Computed values

| Crystal | Symmetry | Method | Remark | Result | lab value |
|---|---|---|---|---|---|
| Dy3CrO6 | R-3 | DFT (r2SCAN) | without scattering by spins | lattice thermal conductivity along a at 300 K by the Boltzmann equation in r2SCAN 12.95 W/(m K); lattice thermal conductivity along b at 300 K by the Boltzmann equation in r2SCAN 12.95 W/(m K); lattice thermal conductivity along c at 300 K by the Boltzmann equation in r2SCAN 10.43 W/(m K); mean lattice thermal conductivity with one isotope of each element at 300 K by the Boltzmann equation in r2SCAN 12.15 W/(m K); lattice thermal conductivity in its best direction at 300 K by the Boltzmann equation in r2SCAN 12.95 W/(m K) | - |
| zinc-blende BAs | - | r²SCAN+rVV10 | - | lattice thermal conductivity along a at 300 K by the Boltzmann equation in r2SCAN 1432.56 W/(m K); lattice thermal conductivity along b at 300 K by the Boltzmann equation in r2SCAN 1432.56 W/(m K); lattice thermal conductivity along c at 300 K by the Boltzmann equation in r2SCAN 1432.56 W/(m K); free path beyond which half of the heat is carried at 300 K by the Boltzmann equation in r2SCAN 1294.6 nm; mean lattice thermal conductivity with one isotope of each element at 300 K by the Boltzmann equation in r2SCAN 1682.49 W/(m K); share of the heat-carrying phonons' scattering that is by four-phonon collisions in r2SCAN with dispersion forces at 300 K 24 % | thermal conductivity 1000 W/(m K) (zincblende, single crystal, grown by CVT with NH4I), thermal conductivity 1000 W/(m K) |
| MgZn<sub>3</sub>Se<sub>4</sub> | I-42m, #121 | DFT (r2SCAN) | - | lattice thermal conductivity along a at 300 K by the Boltzmann equation in r2SCAN 12.94 W/(m K); lattice thermal conductivity along b at 300 K by the Boltzmann equation in r2SCAN 12.94 W/(m K); lattice thermal conductivity along c at 300 K by the Boltzmann equation in r2SCAN 12.88 W/(m K); free path beyond which half of the heat is carried at 300 K by the Boltzmann equation in r2SCAN 161.1 nm; mean lattice thermal conductivity with one isotope of each element at 300 K by the Boltzmann equation in r2SCAN 13.47 W/(m K); share of the heat-carrying phonons' scattering that is by four-phonon collisions at 300 K by the Boltzmann equation in r2SCAN 14.6 % | - |
| pyrite-type PbO<sub>2</sub> | - | DFT (r2SCAN) | without scattering by electrons | lattice thermal conductivity along a at 300 K by the Boltzmann equation in r2SCAN 4.78 W/(m K); lattice thermal conductivity along b at 300 K by the Boltzmann equation in r2SCAN 4.78 W/(m K); lattice thermal conductivity along c at 300 K by the Boltzmann equation in r2SCAN 4.78 W/(m K); mean lattice thermal conductivity with one isotope of each element at 300 K by the Boltzmann equation in r2SCAN 4.79 W/(m K); lattice thermal conductivity in its best direction at 300 K by the Boltzmann equation in r2SCAN 4.78 W/(m K) | - |
| GaAlSb2 | P-4m2 | r²SCAN+rVV10 | - | lattice thermal conductivity along a at 300 K by the Boltzmann equation in r2SCAN 43.21 W/(m K); lattice thermal conductivity along b at 300 K by the Boltzmann equation in r2SCAN 43.21 W/(m K); lattice thermal conductivity along c at 300 K by the Boltzmann equation in r2SCAN 38.25 W/(m K); free path beyond which half of the heat is carried at 300 K by the Boltzmann equation in r2SCAN 1001.9 nm; mean lattice thermal conductivity with one isotope of each element at 300 K by the Boltzmann equation in r2SCAN 42.46 W/(m K); share of the heat-carrying phonons' scattering that is by four-phonon collisions at 300 K by the Boltzmann equation in r2SCAN 21.2 % | - |
| Ag<sub>2</sub>MgSiSe<sub>3</sub>S | Cm, #8 | DFT (r2SCAN) | - | lattice thermal conductivity along a at 300 K by the Boltzmann equation in r2SCAN 0.87 W/(m K); lattice thermal conductivity along b at 300 K by the Boltzmann equation in r2SCAN 0.68 W/(m K); lattice thermal conductivity along c at 300 K by the Boltzmann equation in r2SCAN 0.69 W/(m K); free path beyond which half of the heat is carried at 300 K by the Boltzmann equation in r2SCAN 7.3 nm; mean lattice thermal conductivity with one isotope of each element at 300 K by the Boltzmann equation in r2SCAN 0.73 W/(m K); share of the heat-carrying phonons' scattering that is by four-phonon collisions at 300 K by the Boltzmann equation in r2SCAN 24.9 % | - |
| Cu2SiS3 | Cmc21 | DFT (r2SCAN) | - | lattice thermal conductivity along a at 300 K by the Boltzmann equation in r2SCAN 5.67 W/(m K); lattice thermal conductivity along b at 300 K by the Boltzmann equation in r2SCAN 5.39 W/(m K); lattice thermal conductivity along c at 300 K by the Boltzmann equation in r2SCAN 5.88 W/(m K); free path beyond which half of the heat is carried at 300 K by the Boltzmann equation in r2SCAN 185.4 nm; mean lattice thermal conductivity with one isotope of each element at 300 K by the Boltzmann equation in r2SCAN 5.67 W/(m K); share of the heat-carrying phonons' scattering that is by four-phonon collisions at 300 K by the Boltzmann equation in r2SCAN 13.8 % | thermal conductivity 2.3 W/(m K) (high-temperature form, 300 K) |
| YSc<sub>2</sub>N<sub>3</sub> | P-3m1, #164 | DFT (r2SCAN) | - | lattice thermal conductivity along a at 300 K by the Boltzmann equation in r2SCAN 16.38 W/(m K); lattice thermal conductivity along b at 300 K by the Boltzmann equation in r2SCAN 16.38 W/(m K); lattice thermal conductivity along c at 300 K by the Boltzmann equation in r2SCAN 14.85 W/(m K); free path beyond which half of the heat is carried at 300 K by the Boltzmann equation in r2SCAN 39.9 nm; mean lattice thermal conductivity with one isotope of each element at 300 K by the Boltzmann equation in r2SCAN 15.87 W/(m K); share of the heat-carrying phonons' scattering that is by four-phonon collisions at 300 K by the Boltzmann equation in r2SCAN 5.6 % | - |
| HfNF | P2<sub>1</sub>/c, #14 | DFT (r2SCAN) | - | lattice thermal conductivity along a at 300 K by the Boltzmann equation in r2SCAN 3.61 W/(m K); lattice thermal conductivity along b at 300 K by the Boltzmann equation in r2SCAN 6.52 W/(m K); lattice thermal conductivity along c at 300 K by the Boltzmann equation in r2SCAN 8.15 W/(m K); free path beyond which half of the heat is carried at 300 K by the Boltzmann equation in r2SCAN 8.0 nm; mean lattice thermal conductivity with one isotope of each element at 300 K by the Boltzmann equation in r2SCAN 6.14 W/(m K); share of the heat-carrying phonons' scattering that is by four-phonon collisions at 300 K by the Boltzmann equation in r2SCAN 8.5 % | - |
| MgB2O4 | C2/c | DFT (r2SCAN) | - | lattice thermal conductivity along a at 300 K by the Boltzmann equation in r2SCAN 15.89 W/(m K); lattice thermal conductivity along b at 300 K by the Boltzmann equation in r2SCAN 19.68 W/(m K); lattice thermal conductivity along c at 300 K by the Boltzmann equation in r2SCAN 30.26 W/(m K); free path beyond which half of the heat is carried at 300 K by the Boltzmann equation in r2SCAN 33.8 nm; mean lattice thermal conductivity with one isotope of each element at 300 K by the Boltzmann equation in r2SCAN 21.62 W/(m K); share of the heat-carrying phonons' scattering that is by four-phonon collisions at 300 K by the Boltzmann equation in r2SCAN 7.0 % | - |
| Cu<sub>2</sub>Ga<sub>2</sub>SeS<sub>3</sub> | C2, #5 | DFT (r2SCAN) | - | lattice thermal conductivity along a at 300 K by the Boltzmann equation in r2SCAN 9.32 W/(m K); lattice thermal conductivity along b at 300 K by the Boltzmann equation in r2SCAN 8.37 W/(m K); lattice thermal conductivity along c at 300 K by the Boltzmann equation in r2SCAN 9.28 W/(m K); free path beyond which half of the heat is carried at 300 K by the Boltzmann equation in r2SCAN 181.1 nm; mean lattice thermal conductivity with one isotope of each element at 300 K by the Boltzmann equation in r2SCAN 9.15 W/(m K); share of the heat-carrying phonons' scattering that is by four-phonon collisions at 300 K by the Boltzmann equation in r2SCAN 11.8 % | - |
| AgIn<sub>3</sub>As<sub>2</sub>Se<sub>2</sub> | P-4m2, #115 | r²SCAN+rVV10 | without scattering by electrons | lattice thermal conductivity along a at 300 K by the Boltzmann equation in r2SCAN 2.10 W/(m K); lattice thermal conductivity along b at 300 K by the Boltzmann equation in r2SCAN 2.10 W/(m K); lattice thermal conductivity along c at 300 K by the Boltzmann equation in r2SCAN 0.77 W/(m K); mean lattice thermal conductivity with one isotope of each element at 300 K by the Boltzmann equation in r2SCAN 1.66 W/(m K); lattice thermal conductivity in its best direction at 300 K by the Boltzmann equation in r2SCAN 2.10 W/(m K) | - |
| SrZnPF | P4/nmm, #129 | DFT (r2SCAN) | - | lattice thermal conductivity along a at 300 K by the Boltzmann equation in r2SCAN 6.76 W/(m K); lattice thermal conductivity along b at 300 K by the Boltzmann equation in r2SCAN 6.76 W/(m K); lattice thermal conductivity along c at 300 K by the Boltzmann equation in r2SCAN 4.47 W/(m K); free path beyond which half of the heat is carried at 300 K by the Boltzmann equation in r2SCAN 31.4 nm; mean lattice thermal conductivity with one isotope of each element at 300 K by the Boltzmann equation in r2SCAN 6.08 W/(m K); share of the heat-carrying phonons' scattering that is by four-phonon collisions at 300 K by the Boltzmann equation in r2SCAN 7.0 % | - |
| MgCd<sub>4</sub>O<sub>5</sub> | I-4, #82 | r²SCAN+rVV10 | - | lattice thermal conductivity along a at 300 K by the Boltzmann equation in r2SCAN 7.06 W/(m K); lattice thermal conductivity along b at 300 K by the Boltzmann equation in r2SCAN 7.06 W/(m K); lattice thermal conductivity along c at 300 K by the Boltzmann equation in r2SCAN 5.53 W/(m K); free path beyond which half of the heat is carried at 300 K by the Boltzmann equation in r2SCAN 67.6 nm; mean lattice thermal conductivity with one isotope of each element at 300 K by the Boltzmann equation in r2SCAN 6.66 W/(m K); share of the heat-carrying phonons' scattering that is by four-phonon collisions at 300 K by the Boltzmann equation in r2SCAN 14.0 % | - |
| MoSeS | P-3m1, #164 | r²SCAN+rVV10 | - | lattice thermal conductivity along a at 300 K by the Boltzmann equation in r2SCAN 65.37 W/(m K); lattice thermal conductivity along b at 300 K by the Boltzmann equation in r2SCAN 65.37 W/(m K); lattice thermal conductivity along c at 300 K by the Boltzmann equation in r2SCAN 1.69 W/(m K); free path beyond which half of the heat is carried at 300 K by the Boltzmann equation in r2SCAN 131.7 nm; mean lattice thermal conductivity with one isotope of each element at 300 K by the Boltzmann equation in r2SCAN 49.69 W/(m K); share of the heat-carrying phonons' scattering that is by four-phonon collisions at 300 K by the Boltzmann equation in r2SCAN 2.0 % | - |
| Ge<sub>2</sub>SeS | P-1, #2 | r²SCAN+rVV10 | - | lattice thermal conductivity along a at 300 K by the Boltzmann equation in r2SCAN 4.79 W/(m K); lattice thermal conductivity along b at 300 K by the Boltzmann equation in r2SCAN 4.78 W/(m K); lattice thermal conductivity along c at 300 K by the Boltzmann equation in r2SCAN 2.06 W/(m K); free path beyond which half of the heat is carried at 300 K by the Boltzmann equation in r2SCAN 31.9 nm; mean lattice thermal conductivity with one isotope of each element at 300 K by the Boltzmann equation in r2SCAN 4.03 W/(m K); share of the heat-carrying phonons' scattering that is by four-phonon collisions at 300 K by the Boltzmann equation in r2SCAN 9.8 % | - |
| Au<sub>2</sub>InGaO<sub>4</sub> | P-3m1, #164 | DFT (r2SCAN) | - | lattice thermal conductivity along a at 300 K by the Boltzmann equation in r2SCAN 11.90 W/(m K); lattice thermal conductivity along b at 300 K by the Boltzmann equation in r2SCAN 11.90 W/(m K); lattice thermal conductivity along c at 300 K by the Boltzmann equation in r2SCAN 21.45 W/(m K); free path beyond which half of the heat is carried at 300 K by the Boltzmann equation in r2SCAN 59.0 nm; mean lattice thermal conductivity with one isotope of each element at 300 K by the Boltzmann equation in r2SCAN 15.11 W/(m K); share of the heat-carrying phonons' scattering that is by four-phonon collisions at 300 K by the Boltzmann equation in r2SCAN 12.3 % | - |
| SrSbO<sub>2</sub>Cl | Cmcm, #63 | r²SCAN+rVV10 | - | lattice thermal conductivity along a at 300 K by the Boltzmann equation in r2SCAN 3.99 W/(m K); lattice thermal conductivity along b at 300 K by the Boltzmann equation in r2SCAN 2.23 W/(m K); lattice thermal conductivity along c at 300 K by the Boltzmann equation in r2SCAN 9.63 W/(m K); free path beyond which half of the heat is carried at 300 K by the Boltzmann equation in r2SCAN 20.6 nm; mean lattice thermal conductivity with one isotope of each element at 300 K by the Boltzmann equation in r2SCAN 5.32 W/(m K); share of the heat-carrying phonons' scattering that is by four-phonon collisions at 300 K by the Boltzmann equation in r2SCAN 8.4 % | - |
| CaHgZn2S4 | I-42m | DFT (r2SCAN) | - | lattice thermal conductivity along a at 300 K by the Boltzmann equation in r2SCAN 1.88 W/(m K); lattice thermal conductivity along b at 300 K by the Boltzmann equation in r2SCAN 1.88 W/(m K); lattice thermal conductivity along c at 300 K by the Boltzmann equation in r2SCAN 1.28 W/(m K); free path beyond which half of the heat is carried at 300 K by the Boltzmann equation in r2SCAN 8.9 nm; mean lattice thermal conductivity with one isotope of each element at 300 K by the Boltzmann equation in r2SCAN 1.70 W/(m K); share of the heat-carrying phonons' scattering that is by four-phonon collisions at 300 K by the Boltzmann equation in r2SCAN 20.9 % | - |
| Cu2BeSnS4 | I-42m | r²SCAN+rVV10 | - | lattice thermal conductivity along a at 300 K by the Boltzmann equation in r2SCAN 8.04 W/(m K); lattice thermal conductivity along b at 300 K by the Boltzmann equation in r2SCAN 8.04 W/(m K); lattice thermal conductivity along c at 300 K by the Boltzmann equation in r2SCAN 7.41 W/(m K); free path beyond which half of the heat is carried at 300 K by the Boltzmann equation in r2SCAN 149.6 nm; mean lattice thermal conductivity with one isotope of each element at 300 K by the Boltzmann equation in r2SCAN 7.94 W/(m K); share of the heat-carrying phonons' scattering that is by four-phonon collisions at 300 K by the Boltzmann equation in r2SCAN 12.1 % | - |
| InP | - | r²SCAN+rVV10 | - | lattice thermal conductivity along a at 300 K by the Boltzmann equation in r2SCAN 71.14 W/(m K); lattice thermal conductivity along b at 300 K by the Boltzmann equation in r2SCAN 71.14 W/(m K); lattice thermal conductivity along c at 300 K by the Boltzmann equation in r2SCAN 71.14 W/(m K); free path beyond which half of the heat is carried at 300 K by the Boltzmann equation in r2SCAN 753.4 nm; mean lattice thermal conductivity with one isotope of each element at 300 K by the Boltzmann equation in r2SCAN 71.85 W/(m K); share of the heat-carrying phonons' scattering that is by four-phonon collisions at 300 K by the Boltzmann equation in r2SCAN 33.4 % | thermal conductivity 70 W/(m K) (cubic), thermal conductivity 0.68 W/(cm K) (300 K, n-type) |
| CoP<sub>2</sub> | P2<sub>1</sub>/c, #14 | DFT (r2SCAN) | - | lattice thermal conductivity along a at 300 K by the Boltzmann equation in r2SCAN 53.68 W/(m K); lattice thermal conductivity along b at 300 K by the Boltzmann equation in r2SCAN 64.69 W/(m K); lattice thermal conductivity along c at 300 K by the Boltzmann equation in r2SCAN 59.49 W/(m K); free path beyond which half of the heat is carried at 300 K by the Boltzmann equation in r2SCAN 78.2 nm; mean lattice thermal conductivity with one isotope of each element at 300 K by the Boltzmann equation in r2SCAN 57.23 W/(m K); share of the heat-carrying phonons' scattering that is by four-phonon collisions at 300 K by the Boltzmann equation in r2SCAN 4.0 % | - |
| Ga<sub>4</sub>Se<sub>3</sub>S | P6<sub>3</sub>mc, #186 | r²SCAN+rVV10 | - | lattice thermal conductivity along a at 300 K by the Boltzmann equation in r2SCAN 25.20 W/(m K); lattice thermal conductivity along b at 300 K by the Boltzmann equation in r2SCAN 25.20 W/(m K); lattice thermal conductivity along c at 300 K by the Boltzmann equation in r2SCAN 0.94 W/(m K); free path beyond which half of the heat is carried at 300 K by the Boltzmann equation in r2SCAN 108.5 nm; mean lattice thermal conductivity with one isotope of each element at 300 K by the Boltzmann equation in r2SCAN 18.09 W/(m K); share of the heat-carrying phonons' scattering that is by four-phonon collisions at 300 K by the Boltzmann equation in r2SCAN 9.0 % | - |
| calcium ferrite-type CaAl<sub>2</sub>O<sub>4</sub> | - | DFT (r2SCAN) | - | lattice thermal conductivity along a at 300 K by the Boltzmann equation in r2SCAN 10.60 W/(m K); lattice thermal conductivity along b at 300 K by the Boltzmann equation in r2SCAN 22.20 W/(m K); lattice thermal conductivity along c at 300 K by the Boltzmann equation in r2SCAN 9.71 W/(m K); free path beyond which half of the heat is carried at 300 K by the Boltzmann equation in r2SCAN 19.9 nm; mean lattice thermal conductivity with one isotope of each element at 300 K by the Boltzmann equation in r2SCAN 14.34 W/(m K); share of the heat-carrying phonons' scattering that is by four-phonon collisions at 300 K by the Boltzmann equation in r2SCAN 3.4 % | - |
| corundum-type Tl<sub>2</sub>O<sub>3</sub> | - | DFT (r2SCAN) | without scattering by electrons | lattice thermal conductivity along a at 300 K by the Boltzmann equation in r2SCAN 7.02 W/(m K); lattice thermal conductivity along b at 300 K by the Boltzmann equation in r2SCAN 7.02 W/(m K); lattice thermal conductivity along c at 300 K by the Boltzmann equation in r2SCAN 6.08 W/(m K); mean lattice thermal conductivity with one isotope of each element at 300 K by the Boltzmann equation in r2SCAN 6.72 W/(m K); lattice thermal conductivity in its best direction at 300 K by the Boltzmann equation in r2SCAN 7.02 W/(m K) | - |
| chalcopyrite AgGaS2 | I-42d | DFT (r2SCAN) | - | lattice thermal conductivity along a at 300 K by the Boltzmann equation in r2SCAN 1.07 W/(m K); lattice thermal conductivity along b at 300 K by the Boltzmann equation in r2SCAN 1.07 W/(m K); lattice thermal conductivity along c at 300 K by the Boltzmann equation in r2SCAN 0.94 W/(m K); free path beyond which half of the heat is carried at 300 K by the Boltzmann equation in r2SCAN 11.9 nm; mean lattice thermal conductivity with one isotope of each element at 300 K by the Boltzmann equation in r2SCAN 1.03 W/(m K); share of the heat-carrying phonons' scattering that is by four-phonon collisions at 300 K by the Boltzmann equation in r2SCAN 32.6 % | thermal conductivity 1.5 W/(m K) (in the basal plane, 300 K), thermal conductivity 1.4 W/(m K) (along c, 300 K) |
| Mg<sub>2</sub>AlAsN<sub>4</sub> | Pmn2<sub>1</sub>, #31 | DFT (r2SCAN) | - | lattice thermal conductivity along a at 300 K by the Boltzmann equation in r2SCAN 76.98 W/(m K); lattice thermal conductivity along b at 300 K by the Boltzmann equation in r2SCAN 49.85 W/(m K); lattice thermal conductivity along c at 300 K by the Boltzmann equation in r2SCAN 73.50 W/(m K); free path beyond which half of the heat is carried at 300 K by the Boltzmann equation in r2SCAN 220.5 nm; mean lattice thermal conductivity with one isotope of each element at 300 K by the Boltzmann equation in r2SCAN 68.56 W/(m K); share of the heat-carrying phonons' scattering that is by four-phonon collisions at 300 K by the Boltzmann equation in r2SCAN 1.9 % | - |
| Mg<sub>5</sub>CdS<sub>6</sub> | C2/m, #12 | DFT (r2SCAN) | - | lattice thermal conductivity along a at 300 K by the Boltzmann equation in r2SCAN 4.46 W/(m K); lattice thermal conductivity along b at 300 K by the Boltzmann equation in r2SCAN 4.31 W/(m K); lattice thermal conductivity along c at 300 K by the Boltzmann equation in r2SCAN 4.69 W/(m K); free path beyond which half of the heat is carried at 300 K by the Boltzmann equation in r2SCAN 22.5 nm; mean lattice thermal conductivity with one isotope of each element at 300 K by the Boltzmann equation in r2SCAN 4.48 W/(m K); share of the heat-carrying phonons' scattering that is by four-phonon collisions at 300 K by the Boltzmann equation in r2SCAN 12.5 % | - |
| Si<sub>2</sub>Se | Cmcm, #63 | r²SCAN+D4 | without scattering by electrons | lattice thermal conductivity along a at 300 K by the Boltzmann equation in r2SCAN 27.42 W/(m K); lattice thermal conductivity along b at 300 K by the Boltzmann equation in r2SCAN 1.69 W/(m K); lattice thermal conductivity along c at 300 K by the Boltzmann equation in r2SCAN 33.79 W/(m K); mean lattice thermal conductivity with one isotope of each element at 300 K by the Boltzmann equation in r2SCAN 22.70 W/(m K); lattice thermal conductivity in r2SCAN with dispersion forces at 300 K in the best direction 33.8 W/(m K) | - |
| CuGaTeS | Cc, #9 | DFT (r2SCAN) | - | lattice thermal conductivity along a at 300 K by the Boltzmann equation in r2SCAN 7.96 W/(m K); lattice thermal conductivity along b at 300 K by the Boltzmann equation in r2SCAN 6.98 W/(m K); lattice thermal conductivity along c at 300 K by the Boltzmann equation in r2SCAN 8.59 W/(m K); free path beyond which half of the heat is carried at 300 K by the Boltzmann equation in r2SCAN 147.3 nm; mean lattice thermal conductivity with one isotope of each element at 300 K by the Boltzmann equation in r2SCAN 8.05 W/(m K); share of the heat-carrying phonons' scattering that is by four-phonon collisions at 300 K by the Boltzmann equation in r2SCAN 12.1 % | - |
| CuCdAlTe<sub>3</sub> | Cm, #8 | DFT (r2SCAN) | - | lattice thermal conductivity along a at 300 K by the Boltzmann equation in r2SCAN 4.86 W/(m K); lattice thermal conductivity along b at 300 K by the Boltzmann equation in r2SCAN 6.17 W/(m K); lattice thermal conductivity along c at 300 K by the Boltzmann equation in r2SCAN 5.00 W/(m K); free path beyond which half of the heat is carried at 300 K by the Boltzmann equation in r2SCAN 126.6 nm; mean lattice thermal conductivity with one isotope of each element at 300 K by the Boltzmann equation in r2SCAN 5.44 W/(m K); share of the heat-carrying phonons' scattering that is by four-phonon collisions at 300 K by the Boltzmann equation in r2SCAN 16.5 % | - |
| ZrGeTe4 | Cmc21 | r²SCAN+D4 | - | lattice thermal conductivity along a at 300 K by the Boltzmann equation in r2SCAN 7.61 W/(m K); lattice thermal conductivity along b at 300 K by the Boltzmann equation in r2SCAN 0.83 W/(m K); lattice thermal conductivity along c at 300 K by the Boltzmann equation in r2SCAN 2.64 W/(m K); share of the heat-carrying phonons' scattering that is by four-phonon collisions at 300 K by the Boltzmann equation in r2SCAN 4.9 %; free path beyond which half of the heat is carried at 300 K by the Boltzmann equation in r2SCAN 51.1 nm; mean lattice thermal conductivity with one isotope of each element at 300 K by the Boltzmann equation in r2SCAN 3.77 W/(m K) | - |